Computed values

Calculations on Pb3STe2 (I4/mmm, tetragonal) with r2SCAN+rVV10 yield a calculated band gap of 0.54 eV.

With LDA, we obtain for NiSc (Pm-3m, cubic) (-3% biaxial strain in the (001) plane) a mean Fermi velocity of 6.079 10⁵ m/s and a mean in-plane stress, positive in tension of -6.341 GPa.

Calculations on cubic CaRuO3 (Pm-3m) with rSCAN yield a density of states within about 0.2 eV of the Fermi level of 0.233 states/eV per atom, a spin polarisation near the Fermi level of -67.04 % and a largest spin moment on one atom of 1.467 μB.

Calculations on C4Ge3Si7 (Cm, monoclinic) (-1.5% uniaxial strain along [001]) with PBE+D3 yield a volume of 14.1 Å³ per atom.

Calculations on InGaSe2 (P-6m2) with GW (G0W0 from PBE) yield a calculated band gap of 1.38 eV.

Calculations on In4SSe2Te (P3m1, trigonal) with HSE06@PBE yield a calculated band gap of 0.74 eV.

Calculations on PtNi3Ge2Si2 (Pm) (+1.2% biaxial strain in the (100) plane) with GGA-PBEsol yield a density of states within about 0.2 eV of the Fermi level of 0.317 states/eV per atom, an energy relative to the unstrained cell of 2.697 meV/atom and a mean in-plane stress, positive in tension of 2.667 GPa.

Calculations on zinc-blende CdSe (F-43m) with MACE-MPA-0 (machine-learned potential) yield a volume of 30.3 Å³ per atom. In experiments on CdSe (P63mc), the volume is 28.05 Å³/atom (diffraction).

With PBE+D3(BJ), we obtain for HLiO (P4/nmm, tetragonal) (-1.6% uniaxial strain along [110]) a lattice constant a of 3.478 Å, a density of 1.604 g/cm³, a mean distance to the nearest neighbour of 1.292 Å, a shortest distance from O to its first shell of neighbours of 0.969 Å, a longest distance from O to its first shell of neighbours of 0.969 Å and a mean transverse strain of 0.433 %. As measured, unstrained HLiO (tetragonal, P4/nmm) has a = 3.549, c = 4.334 Å (single crystal, single-crystal neutron diffraction) and a density of 1.46 g/cm³ (298 K).

Calculations on CdGeH2O4 (Pm, monoclinic) with GGA-PBEsol (remark: without LO-TO splitting) yield a top optical phonon of 2273 cm⁻¹.

With optB88-vdW, we obtain for Sr2IrVO6 (I4/m) a calculated smallest direct gap of 0.249 eV.

With PET-OMAD-S (machine-learned potential), we obtain for KVSO6 (P212121) (+5.4% shear strain between [100] and [010]) an energy relative to the unstrained cell of 1.634 meV/atom and a shear stress of 0.659 GPa.

Calculations on Br2OTi (P4/mmm, tetragonal) with r²SCAN yield a calculated smallest direct gap of 0.941 eV.

Calculations on MoS8VW2 (Pmm2, orthorhombic) (-0.75% biaxial strain in the (010) plane) with GFN1-xTB (tight binding) yield a volume of 16.5 Å³ per atom.

Calculations on VNbCP (P-6m2) with GGA-PBE yield a volume of 12.4 Å³ per atom.

Calculations on AlGa7P8 (P-4m2, tetragonal) with PET-OMat-S (machine-learned potential) yield a volume of 20.9 Å³ per atom.

Calculations on In4O8Si (C2/m, monoclinic) with SCAN (remark: doubtful) yield a hole mass (harmonic mean over directions) of 6.899 m_e.

Calculations on N3PSn (Amm2, orthorhombic) with GGA-PBEsol yield a hole mass (harmonic mean over directions) of 0.858 m_e.

With PET-MAD-S 1.6 (machine-learned potential), we obtain for ScInGaN3 (C2/c) an energy of formation of -0.73 eV per atom.

Calculations on GeHfO8Ti2 (Pmm2, orthorhombic) (-2% biaxial strain in the (001) plane) with r2SCAN+rVV10 yield an energy relative to the unstrained cell of 11.31 meV/atom and a mean in-plane stress, positive in tension of -8.189 GPa.

Calculations on Ni2Si4TiW (P2/m, monoclinic) with GGA-PBEsol yield a density of states within about 0.2 eV of the Fermi level of 0.465 states/eV per atom.

Calculations on AlTe8V4 (F-43m, cubic) with WC (remark: doubtful: it includes the strain energy of another functional's geometry) yield an energy of formation of -0.34 eV per atom.

With r²SCAN, we obtain for BiSi2NbO8 (I-4m2) (+2.25% uniaxial strain along [001]) a calculated band gap of 1.06 eV.

Calculations on C15 ZrV2 (Fd-3m) with RPBE yield a density of states within about 0.2 eV of the Fermi level of 2.264 states/eV per atom.

Calculations on Br4FeNa (P4/mmm, tetragonal) with r²SCAN yield a density of 3.161 g/cm³, a mean distance to the nearest neighbour of 2.743 Å, a lattice constant a of 5.011 Å, a lattice constant c of 8.335 Å and a mean distance from the Na site to its 8 nearest neighbours of 3.909 Å.

Calculations on Si4TaTi3 (Pmmm, orthorhombic) (-1.6% uniaxial strain along [100]) with LDA yield a density of states within about 0.2 eV of the Fermi level of 0.553 states/eV per atom, an energy relative to the unstrained cell of 1.746 meV/atom and a uniaxial stress, positive in tension of -2.680 GPa.

With PBE+D3(BJ), we obtain for Be4Br3I5 (P1, triclinic) (-0.5% biaxial strain in the (001) plane) an energy relative to the unstrained cell of 0.127 meV/atom and a mean in-plane stress, positive in tension of -0.087 GPa.

Calculations on Al8CaCo2Mg (Cmmm, orthorhombic) with PET-OMat-S (machine-learned potential) yield an energy of formation of -0.29 eV per atom.

With PET-OMat-S (machine-learned potential), we obtain for CuAu-ordered CuInSe2 (+1% biaxial strain in the (001) plane) an energy relative to the unstrained cell of 0.947 meV/atom and a mean in-plane stress, positive in tension of 0.591 GPa.

Calculations on Cd3SeTe2 (Imm2) (+0.75% biaxial strain in the (001) plane) with PET-OMat-S+D3(BJ) (machine-learned potential) yield an energy relative to the unstrained cell of 0.419 meV/atom and a mean in-plane stress, positive in tension of 0.269 GPa.

With GGA-PBEsol, we obtain for Al3NP2 (P3m1) a shear modulus (Hill average) of 47.08 GPa, a Young's modulus (Hill average) of 122.5 GPa, an elastic constant C11 of 161.2 GPa, an elastic constant C12 of 68.47 GPa, an elastic constant C13 of 59.49 GPa and an elastic constant C33 of 232.1 GPa.

Calculations on PRh2 (Pnma, orthorhombic) with vdW-DF-C09 (remark: doubtful: it includes the strain energy of another functional's geometry) yield an energy of formation of -0.63 eV per atom.